First-principles data

F6HfNb (P4/mmm, No. 123), P4/mmm order with 67% unlike pairs; DFT-LDA; DOS near E_F (about ±0.4 eV) 0.685 states/eV per atom
ordered HgSe0.5Te0.5 (Cm, No. 8); PET-OMat-S (machine-learned potential); mean atomic volume 33.9 Å³ per atom
wurtzite-derived N3PZn2, -1% biaxial strain in the (001) plane; HSE06 hybrid DFT; calculated lowest direct band-gap energy E_dir 5.055 eV; ΔE vs. the undeformed cell 2.737 meV per atom; mean in-plane stress σ_∥ (positive = tensile) -4.170 GPa
BaPbBi2 (Cmcm); HSE06 hybrid DFT (remark: doubtful: it includes the strain energy of another functional's geometry); formation enthalpy -0.49 eV atom⁻¹
NbW2Al6 (C222); r2SCAN meta-GGA; DOS near E_F (about ±0.2 eV) 0.714 states/eV per atom
CoRhTaZn (F-43m, No. 216); PET-OMat-S (machine-learned potential) (remark: without LO-TO splitting); top zone-centre optical mode 202 cm⁻¹
ordered Hf3Zr0.5Ti0.5P (P4/mmm, No. 123); HSE06 hybrid DFT; net spin moment 0.22 μB/atom
Ag2PdSn (P3m1); DFT (PBEsol); mean atomic volume 17.9 Å³ per atom
InNi4Pt (P-6m2, No. 187); r2SCAN meta-GGA; DOS near E_F (about ±0.2 eV) 1.121 states/eV per atom; spin polarisation in the vicinity of the Fermi level -54.36 %; largest single-site spin moment (m_max) 0.564 μ_B
AuBiInNi3 (P-6m2, No. 187); r2SCAN meta-GGA; DOS near E_F (about ±0.2 eV) 0.539 states/eV per atom
Pb3ZrTiSnO9 (Cm), -1.5% biaxial strain in the (010) plane, other dimensions held; DFT (PBEsol); calculated electronic band gap 2.49 eV
FeCo3 (P4/mmm); PBEsol+DMFT; largest paramagnetic-state d-shell local moment at long times 2.269 μ_B; largest instantaneous d-shell magnetic moment 2.595 μ_B
aluminium nitride (Fm-3m, No. 225), +0.75% uniaxial strain along [001]; CHGNet 0.3.0+D3(BJ) (machine-learned potential); ΔE vs. the undeformed cell 0.465 meV per atom; σ (uniaxial, tension positive) 2.404 GPa
TiRh (P4/mmm), -1% biaxial strain in the (001) plane; r2SCAN meta-GGA; mean atomic volume 14.6 Å³ per atom; vs observed: unstrained TiRh (P4/mmm): volume 14.95 Å³/atom (diffraction)
Fe2Pt2CuNi2 (C2/m); PET-OMat-S (machine-learned potential) (remark: without LO-TO splitting); top zone-centre optical mode 246 cm⁻¹
krypton (Fm-3m, No. 225), +3% biaxial strain in the (111) plane; rVV10; mean atomic volume 44.0 Å³ per atom
Si2HCl5 (P21/c); r2SCAN+D3(BJ)-ATM; orientationally averaged effective hole mass (harmonic average) 2.954 m_0
C3Si2 (Imma, No. 74), +1.6% biaxial strain in the (010) plane; rVV10; mean atomic volume 11.8 Å³ per atom
FeNiPd (C2/m, No. 12); DFT (PBEsol); formation enthalpy -0.03 eV atom⁻¹
PbS2Sn (Amm2, No. 38), +2% biaxial strain in the (001) plane; r2SCAN+rVV10; mean atomic volume 25.5 Å³ per atom
AgCl5Mg2 (Cmcm, No. 63); vdW-DF2; mean atomic volume 24.2 Å³ per atom
lanthanum pyrosilicate (P2_1, No. 4); DFT (PBEsol); mean atomic volume 11.3 Å³ per atom; vs observed: La2Si2O7 (P-1): volume 13.17 Å³/atom (diffraction)
Mg2Cd2S3Se (C2); PET-OMat-S (machine-learned potential); transverse wave speed c_T in a polycrystalline solid 2.192 km s⁻¹; Debye characteristic temperature from elastic data 249.2 K
TaZr5 (P-62m, No. 189); SevenNet-0 (machine-learned potential); mean atomic volume 22.5 Å³ per atom
Al8As4BiP2Sb (I-42m, No. 121); DFT (PBEsol); conduction-band effective mass 0.29 m_0
VSiC2 (P3m1); MACE-MPA-0 (machine-learned potential); formation enthalpy -0.04 eV atom⁻¹
ordered Zr1.5Ti0.5NbGe2 (Amm2, No. 38); PET-MAD-S 1.6 (machine-learned potential); bulk modulus K 125 GPa
carbon dioxide (P4_2/mnm, No. 136); rVV10 (remark: doubtful); orientationally averaged effective hole mass (harmonic average) 3.181 m_0
Cu2LuO2ScSe2 (P4mm, No. 99); DFT (PBEsol) (remark: without LO-TO splitting); top zone-centre optical mode 553 cm⁻¹
C4H6N2S2Sn (Pmmn, No. 59), at 2 GPa; r2SCAN+D3(BJ); mean atomic volume 12.2 Å³ per atom; vs observed: C4H6N2S2Sn (Pmmn) at ambient pressure: volume 13.92 Å³/atom (174 K, diffraction)
Mg3O4V (Cmmm, No. 65); SevenNet-0 (machine-learned potential); bulk modulus K 117 GPa
Co2Fe2Ni5 (C2/m, No. 12); MACE-MPA-0 (machine-learned potential); bulk modulus K 191 GPa